hexagonal Ni3ZnSi2 (P6/mmm, hexagonal) was studied in MACE-MPA-0 (machine-learned potential), where its lowest optical phonon at the zone centre (negative if imaginary) equals 85.14 cm⁻¹.
Within SG4, orthorhombic Al5Ge (Cmmm, orthorhombic) is found to have a density of states within about 0.2 eV of the Fermi level of 0.409 states/eV per atom.
Within GGA-PBEsol, Ni3Ag3Sn2 (P-6m2) is found to have an energy of formation of 0.0 eV per atom.
cubic PtGaGe (F-43m, cubic) (at the lattice parameters of CoGaGe) was studied in r²SCAN, where its mean distance to the nearest neighbour equals 2.419 Å and its mean distance from the Pt site to its 8 nearest neighbours equals 2.419 Å.
scheelite-type BaWO4 was studied in optB88-vdW, where its calculated smallest direct gap equals 4.825 eV.
Within PET-OMat-S (machine-learned potential), monoclinic SnSi4Ge2C (Cm, monoclinic) is found to have a lowest optical phonon at the zone centre (negative if imaginary) of 59.55 cm⁻¹.
Within GGA-PBEsol, orthorhombic HfSnO4 (Cmmm, orthorhombic) (-0.5% (001) biaxial strain) is found to have a calculated smallest direct gap of 2.332 eV.
tetragonal AgCu2SbTe4 (I-42m, tetragonal) (+0.75% (110) biaxial strain) was studied in HSE, where its energy relative to the unstrained cell equals 0.882 meV/atom and its mean in-plane stress, positive in tension equals 0.626 GPa.
Within PBEsol+DMFT, tetragonal TiSe2 (I4_1/amd, tetragonal) is found to have a calculated band gap of 0.0 eV. In experiments on TiSe2 (1T, normal (undistorted) phase, P-3m1), the band gap is 0.08 eV (single crystal, ARPES).
monoclinic Sc6Sn2SiTe3 (C2/m, monoclinic) (under 2 GPa) was studied in revTPSS, where its density of states within about 0.4 eV of the Fermi level equals 0.319 states/eV per atom.
triclinic InSn (P-1, triclinic) was studied in GGA-PBEsol, where its lattice constant a equals 3.261 Å, its lattice constant b equals 3.360 Å, its lattice constant c equals 5.684 Å, its density equals 7.428 g/cm³ and its mean distance to the nearest neighbour equals 3.206 Å.
half-Heusler LiZnAs (F-43m) (at 1.5 GPa) was studied in PBEsol+D3(BJ), where its volume equals 16 Å³ per atom.
cubic RbBaHgBi (F-43m, cubic) was studied in GGA-PBEsol, where its energy of formation equals -0.6 eV per atom.
hexagonal SrPt2Zn3 (P6/mmm, hexagonal) was studied in PET-MAD-S 1.6 (machine-learned potential), where its volume equals 18 Å³ per atom.
Within PET-MAD-S 1.6 (machine-learned potential), V4Rh4Ga2BiSb (I-4) is found to have a bulk modulus of 152 GPa.
Within HSE, Ti3WPd2 (Cmmm) (at 1.5 GPa) is found to have a calculated band gap of 0.0 eV.